compound	symmetry	case	theory	remark	enthalpy of formation [eV/atom]	measured
Sr2AlNbO6	P4/mmm	-	PBE+rVV10L	doubtful: it includes the strain energy of another functional's geometry	-3.0	-
TaNb2WP4	R3m	-	DFT (PBE)	-	-0.3	-
InGaAsSb	R3m	-	PW91	-	-0.2	-
LiCrNbO4	P4322	-	optB88-vdW	doubtful: it includes the strain energy of another functional's geometry	-2.4	-
GdAgAl3	I4mm	-	DFT (PBEsol)	-	-0.4	-
GeSiO4	P2_1	-	DFT (PBEsol)	-	-2.3	-
AlBNAs	P-6m2	-	rVV10	-	-0.2	-
Ta3NiAl2B	Fd-3m	-	DFT (PBE)	-	-0.5	-
Cd2SSe	R-3m	-	DFT-LDA	doubtful: it includes the strain energy of another functional's geometry	-0.6	-
Mg5Zn2O7	Immm	-	rSCAN	doubtful: it includes the strain energy of another functional's geometry	-2.6	-
YLuAl2O6	P21/c	-	r2SCAN meta-GGA	-	-3.4	-
HfGe2SiO8	P2	-	SevenNet-l3i5 (machine-learned potential)	-	-2.3	-
Sn3MgO4	P4mm	-	MACE-MPA-0 (machine-learned potential)	doubtful: it includes the strain energy of another functional's geometry	-1.6	-
TaBGe2	R3m	-	DFT (PBE)	doubtful: it includes the strain energy of another functional's geometry	0.2	-
ZrBrCl	P4/nmm	-	SCAN	doubtful: it includes the strain energy of another functional's geometry	-1.1	-
InAl3O6	Cm	-	r2SCAN+rVV10	doubtful: it includes the strain energy of another functional's geometry	-2.9	-
ZrMoSe3Te	P3m1	-	optB88-vdW	-	-0.8	-
GeSc2SeTe3	Imm2	-	DFT-LDA	-	-0.9	-
L12 MnPt3	Pm-3m	-	vdW-DF-cx	doubtful: it includes the strain energy of another functional's geometry	-0.3	-
SrIn2Al2	Imm2	-	SevenNet-l3i5 (machine-learned potential)	-	-0.2	-
Ba2TiRuO6	Fm-3m	initial space group I4/m	r2SCAN meta-GGA	doubtful: it includes the strain energy of another functional's geometry	-2.7	-
PtSi	F-43m	-	PET-OMAD-S (machine-learned potential)	-	-0.3	PtSi (Pnma): formation enthalpy = -120 kJ/mol (298.15 K)
Ga3Al3As3Bi2Sb	Cm	-	MS2	doubtful: it includes the strain energy of another functional's geometry	-0.2	-
NaLiSe2	P-3m1	-	DFT (PBEsol)	-	-0.8	-